| formula | space group | case | theory | remark | result | experiment |
|---|---|---|---|---|---|---|
| zinc tantalate (ZnTa2O6) | C2/m, No. 12 | at 10 GPa | PBE0@PBE | - | calculated band-gap energy 6.47 eV | ZnTa2O6 (Pbcn) at ambient pressure: band gap 4.36 eV |
| Zn8S7Se | P3m1 | +0.75% biaxial strain in the (0001) plane | MACE-MPA-0 (machine-learned potential) | - | mean atomic volume 20.9 Å³ per atom | - |
| PdFeZn2 | P4/mmm | - | r²SCAN | - | magnetic moment 0.63 μ_B/atom | - |
| germanium dioxide (GeO2) | C2/c, No. 15 | biaxially strained by +1.6% in the (001) plane | GGA-PBE | - | calculated band-gap energy 3.31 eV | unstrained GeO2 (rutile, P42/mnm): band gap 4.68 eV |
| Cu3Au-type PdAu3 | - | uniaxial strain ∥ [001]: -1.5% | WC | doubtful | electronic DOS in a window of about ±0.2 eV centered on the Fermi energy 0.319 states/eV per atom | - |
| BaCaSn2O6 | P4/mmm | - | GGA-PBE | - | mean atomic volume 14.0 Å³ per atom | - |
| CoGe | R-3m | +0.5% biaxial strain in the (11-20) plane | GGA-PBEsol | - | electronic DOS in a window of about ±0.2 eV centered on the Fermi energy 0.824 states/eV per atom; mean Fermi speed 3.478 10⁵ m/s; degree of spin polarisation around E_F -19.55 %; largest atomic spin magnetic moment 0.275 Bohr magnetons; ΔE vs. the undeformed cell 0.472 meV per atom; ⟨σ_∥⟩ (tension positive) 1.393 GPa | - |
| Pb2SSe | - | ultrathin sheet, biaxial strain ε_∥ = +2% | vdW-DF-cx | doubtful | electron affinity 3.17 eV | - |
| Mo3ReS8 | P-6m2, No. 187 | - | PBE+D3(BJ) | - | electronic DOS in a window of about ±0.4 eV centered on the Fermi energy 0.256 states/eV per atom; degree of spin polarisation around E_F 7.88 % | - |
| 2H β-gallium selenide | - | - | PBE+D3(BJ) | - | B_0 32 GPa | GaSe (P-6m2): bulk modulus 28.6 GPa (the Reuss average, which is a lower bound, from measured elastic constants) |
| MgZnO2 | P3m1 | - | LDA | - | effective mass of electrons 0.28 m₀ | - |
| TiTaNbIr9 | P4mm, No. 99 | - | LDA | - | electronic DOS in a window of about ±0.4 eV centered on the Fermi energy 0.503 states/eV per atom | - |
| SnMoSe4 | P2/m, No. 10 | - | r²SCAN | doubtful: it includes the strain energy of another functional's geometry | ΔH_f -0.37 eV atom⁻¹ | - |
| Li8HfO6 | R-3 | +1.5% biaxial strain in the (0001) plane | GGA-PBEsol | - | strain along the (0001) plane normal -0.876 % | - |
| H4MnO2Cl2 | C2/m, No. 12 | - | GGA-PBEsol | not the ground state | average Mn-site bond length (2 nearest neighbors) 2.090 Å | - |
| YCoPb5 | P4/mmm, No. 123 | - | LDA | - | electronic DOS in a window of about ±0.2 eV centered on the Fermi energy 0.689 states/eV per atom; degree of spin polarisation around E_F -18.37 %; largest atomic spin magnetic moment 0.521 Bohr magnetons | - |
| GaInN2 | P-4m2, No. 115 | at 1.5 GPa | r2SCAN+rVV10 | without LO-TO splitting | highest Γ-point phonon frequency 642 cm-1 | - |
| TaNbO5 | Pmn21, No. 31 | uniaxial strain ∥ [001]: +3% | r²SCAN | - | cell parameter a 3.779 Å; unit-cell parameter b 3.897 Å; cell parameter along the c axis 13.37 Å; calculated density 5.967 g/cc; average nearest-neighbor distance 1.888 Å; smallest first-neighbour distance of oxygen 1.802 Å | - |
| W3MoGe2Si6 | C2/m | - | r²SCAN | doubtful: it includes the strain energy of another functional's geometry | ΔH_f -0.22 eV atom⁻¹ | - |
| Cr3AlB4 | Pmmm, No. 47 | uniaxial strain ∥ [010]: +3% | GGA-PBE | - | calculated band-gap energy 0.00 eV | - |
| 3C-germanium carbide | - | - | GGA-PBEsol | - | B_0 185 GPa | - |
| In2AlAsSb2 | P3m1 | at 4 GPa | GGA-PBEsol | - | mean atomic volume 28.6 Å³ per atom | - |
| Ta2VC2Si | I4mm | - | GGA-PBEsol | - | calculated density 9.894 g/cc; average nearest-neighbor distance 2.193 Å; cell parameter a 2.983 Å; cell parameter along the c axis 17.54 Å; average V-site bond length (5 nearest neighbors) 2.109 Å | - |
| Li2Zn2PAs | R3m, No. 160 | biaxially strained by +3.6% in the (0001) plane | HSE06@PBE | - | calculated band-gap energy 1.27 eV | - |